Calculated properties

formula  space group  case  functional  calculated band gap [eV]  experiment
ZrPd₅Ag₂  I4/mmm  (100) face, 4.0 Å thick film  HSE12  0.00  -
Hf3Cu4Si2  P-62m  -  HSE06  0.00  -
VOF  P4₁2₁2  (001) face, 12.1 Å thick film  r²SCAN+D3(BJ)  0.24  -
RbAuSeS₂  C2/c  -  HSE06  2.63  -
TeS₂  C2  atomically thin sheet, 1-layer  r²SCAN+D3(BJ)  2.08  -
RhPd  -  (11-20) slab, thickness ~10 Å, Au replacing the outermost Pd atoms  AM05  0.00  -
Mg4Ag5Zn  P4/mmm  -  r²SCAN+SOC  0.00  -
WRh₃Al₂  -  (101) slab, ~11 Å slab cut parallel to {301} of the tetragonal parent structure, with Ti occupying the outermost Al sites  HSE06  0.00  -
MgSc₂O  R3m  (11-20) face, 4.8 Å thick film  HSE06  0.00  -
CuHgCo₂S₄  P2/m  -  HSE06  0.00  -
LaLuO3  C2/m  -  PBEsol+D3(BJ)  3.76  LaLuO3 (Pnma): optical gap = 5.6 eV (at an unstated temperature, on a single crystal)
ScZrPtPd  F-43m  -  PBEsol  0.00  -